In experiments on Cu3Sn (ε), the formation enthalpy is -30 kJ/mol. Calculations on epsilon-Cu3Sn (space group Cmcm) with vdW-DF3-opt2 yield a formation energy of 0.00 eV/atom.
With MS2, we obtain for wurtz-kesterite Li$_2$ZnSnSe$_4$ a formation energy of -0.85 eV/atom.
With PBE0, we obtain for Sc$_5$Ge$_3$ (space group P6$_3$/mcm) a formation energy of -0.92 eV/atom.
With HSEsol, we obtain for orthorhombic Cu$_2$ZnSiS$_4$ a formation energy of -0.73 eV/atom.
Calculations on langasite-type Sr$_3$Ga$_3$TaSi$_2$O$_{14}$ with HSE06, corrected for spin-orbit coupling yield a formation energy of -2.78 eV/atom.
Calculations on L21 Pd$_2$ZrIn with SCAN yield a formation energy of -0.79 eV/atom.
With HSE06 hybrid DFT, we obtain for CsSbSe$_2$ (space group P2$_1$/c) a formation energy of -0.79 eV/atom.
Experiment gives VO (Fm-3m) a formation enthalpy of -426.8 kJ/mol (298 K). Calculations on cubic VO with optB86b-vdW yield a formation energy of -1.84 eV/atom.
Calculations on cubic GaV$_4$Se$_8$ with vdW-DF2 yield a formation energy of -0.70 eV/atom.
Calculations on ScSI (space group Pmmn) with vdW-DF3-opt2 yield a formation energy of -1.71 eV/atom.
Experiment gives Ni3TeO6 (R3) a formation enthalpy of -1265 kJ/mol (powder, 298 K, transpiration vapour pressure). Calculations on Ni$_3$TeO$_6$ (space group R3) with revTPSS yield a formation energy of -0.87 eV/atom.
In the lab, Al2O3 (R-3c) shows a formation enthalpy of -1675.7 kJ/mol (α). Calculations on α-Al$_2$O$_3$ (space group R$\bar{3}$c) with vdW-DF-cx yield a formation energy of -3.18 eV/atom.
Measurements on NH4Cl (solid, Pm-3m) find a formation enthalpy of -314 kJ/mol (298 K). With rev-vdW-DF2, we obtain for NH$_4$Cl phase III a formation energy of -0.64 eV/atom.
With rVV10, we obtain for C1b MnNiSb a formation energy of -0.09 eV/atom.
Experiment gives CrSi (P213) a formation enthalpy of -53.3 kJ/mol (298 K, Knudsen effusion mass spectrometry). Calculations on CrSi (space group P2$_1$3) with r2SCAN+D4 yield a formation energy of -0.21 eV/atom.
Experiment gives CuN3 (I41/a) a formation enthalpy of 66.7 kcal/mol (298 K). With r2SCAN+rVV10, we obtain for α-CuN$_3$ a formation energy of 0.56 eV/atom.
Calculations on NbSe3 (space group P21/m) with SCAN yield a formation energy of -0.75 eV/atom.
With revPBE, we obtain for LiCuVO4 (space group Imma) (remark: it relaxed far from the starting structure) a formation energy of -1.70 eV/atom.
Experimentally, SmPO4 (P21/c) has a formation enthalpy of -1966 kJ/mol, or -3.396 eV/atom (monazite, powder, 298.15 K, high temperature drop solution calorimetry). With revPBE, we obtain for monazite-type SmPO$_4$ a formation energy of -2.80 eV/atom.
When SbF3 (Ama2) is measured, the formation enthalpy is -915.5 kJ/mol (orthorhombic, 298 K). Calculations on SbF$_3$ (space group Ama2) with vdW-DF-cx yield a formation energy of -2.34 eV/atom.
In experiments on HgSO4 (Pmn21), the formation enthalpy is -707.4 kJ/mol, or -1.222 eV/atom (powder, standard thermochemical table). Calculations on HgSO$_4$ (space group Pmn2$_1$) with HSEsol yield a formation energy of -1.16 eV/atom.
As measured, RuAl (Pm-3m) has a formation enthalpy of -120 kJ/mol, or -0.64 eV/atom. Calculations on CsCl-type RuAl with optB88-vdW yield a formation energy of -0.65 eV/atom.
With r2SCAN meta-GGA, we obtain for c-Zr$_3$N$_4$ a formation energy of -1.74 eV/atom.
With vdW-DF3-opt2, we obtain for seligmannite PbCuAsS$_3$ a formation energy of -0.35 eV/atom.